First-principles data

- SiO2 (P6222), -3% biaxial strain in the (0001) plane: BKS (force field) energy relative to the unstrained structure 12.36 meV atom⁻¹, direction-averaged in-plane stress σ_ip (positive for tension) -4.779 GPa
- Co1 Mn1 (No. 221): r2SCAN DOS within ~0.2 eV of E_F 0.752 states/eV per atom, avg. Fermi velocity v_F 3.605 10⁵ m/s, spin polarization P close to the Fermi level 83.95 %, maximum local spin moment 3.026 μ_B
- B1 Ga1 K2 O4 (No. 216), at 5 GPa: HSE06@PBE theoretical E_g (direct) 5.496 eV
- Ge1 Si5 (No. 10), at 1 GPa: Tersoff (force field) lowest Γ-point phonon frequency excluding acoustic modes (imaginary reported as negative) 118.4 1/cm
- Cd1 Se2 Zn1 (No. 156): AM05 theoretical electronic band gap 0.86 eV [experiment: Cd1 Se2 Zn1 (alloy, F-43m): band gap = 2.1 eV (experimental value quoted from Adachi's 2009 compilation)]
- Nb1 Ta3 (No. 10), using the NbMo3 cell parameters: LDA DOS within ~0.2 eV of E_F 1.212 states/eV per atom, avg. Fermi velocity v_F 4.916 10⁵ m/s
- Fe1 Mn1 Ni1 Pt1 (No. 47), (010) plane strained biaxially by +2.4%: PBEsol DOS within ~0.2 eV of E_F 1.072 states/eV per atom, avg. Fermi velocity v_F 2.951 10⁵ m/s, spin polarization P close to the Fermi level -42.72 %, maximum local spin moment 3.312 μ_B
- HfTiO4 (P2/c), -1% uniaxial strain along [001]: PBE theoretical E_g (direct) 3.151 eV
- Al1 As2 Ga1 (No. 1): LDA a-axis lattice constant 3.973 Å, lattice constant b 6.878 Å, lattice parameter c 7.653 Å, ρ 4.580 g/cc, mean nearest-neighbor separation 2.436 Å
- Pt1 S2 Se2 Sn1 (No. 10): rev-vdW-DF2 (remark: doubtful: the gap is so narrow that the bands may be inverted) reciprocal of the direction-averaged inverse hole effective mass 0.261 m_e
- Ba1 Cu1 Ga1 P2 (No. 119), applied [100]–[001] shear of +2.25%: PBE energy relative to the unstrained structure 0.192 meV atom⁻¹, shear stress component 0.257 GPa
- Au2PbPBi (Amm2): LDA DOS within ~0.2 eV of E_F 0.432 states/eV per atom
- AgCuSn2 (P-3m1): PBE volume per atom 21.6 Å^3/atom
- LiTl (Fd-3m), on the lattice of LiCd: PBEsol (remark: doubtful) avg. Fermi velocity v_F 8.643 10⁵ m/s
- Bi1 O3 Ru1 (No. 161), (11-20) plane strained biaxially by +1%: PBEsol DOS within ~0.2 eV of E_F 0.644 states/eV per atom, energy relative to the unstrained structure 1.281 meV atom⁻¹, direction-averaged in-plane stress σ_ip (positive for tension) 1.825 GPa
- tetragonal HfO2, (001) plane strained biaxially by -1%: PET-OMAD-S (machine-learned potential) lowest Γ-point phonon frequency excluding acoustic modes (imaginary reported as negative) 105.6 1/cm